First-principles data

PBEsol gives AlH3 (R-3c, rhombohedral) (at a pressure of 10 GPa) a K_0 of 82 GPa. In experiments on AlH3 (R-3c) at ambient pressure, the bulk modulus is 47.9 GPa (298 K, DAC XRD compression).

PBEsol gives wurtzite InN (P63mc) (at 5 GPa) a K_0 of 159 GPa. Experimentally, InN (P63mc) at ambient pressure has a bulk modulus of 125.5 GPa (powder, x-ray diffraction in a diamond-anvil cell).

PET-OMAD-S (machine-learned potential) predicts that A15 V3Pt (Pm-3n, cubic) has a K_0 of 221 GPa.

PBEsol gives VWC (I-4m2, tetragonal) a K_0 of 249 GPa.

PET-OMAD-S (machine-learned potential) gives YPtAs (F-43m) a K_0 of 113 GPa.

PET-MAD-S 1.6 (machine-learned potential) gives NbRu2 (I4/mmm) a K_0 of 234 GPa.

PET-OMAD-S (machine-learned potential) gives In2AlAs3 (P-3m1, trigonal) a K_0 of 69 GPa.

PET-OMAD-S (machine-learned potential) predicts that hcp Ti (at a pressure of 15 GPa) has a K_0 of 156 GPa. Experiment gives Ti (α (hcp), P63/mmc) at ambient pressure a bulk modulus of 105.1 GPa.

PBEsol predicts that In2GaAlN4 (P-42m, tetragonal) has a K_0 of 162 GPa.

PBEsol gives CaCd (R-3m, rhombohedral) a K_0 of 36 GPa.

PBEsol predicts that AgInTe2 (I-42d) has a K_0 of 44 GPa. Measurements on it find a bulk modulus of 34.01 GPa (powder).

GFN1-xTB (tight binding) gives B2NP (P-4m2, tetragonal) a K_0 of 241 GPa.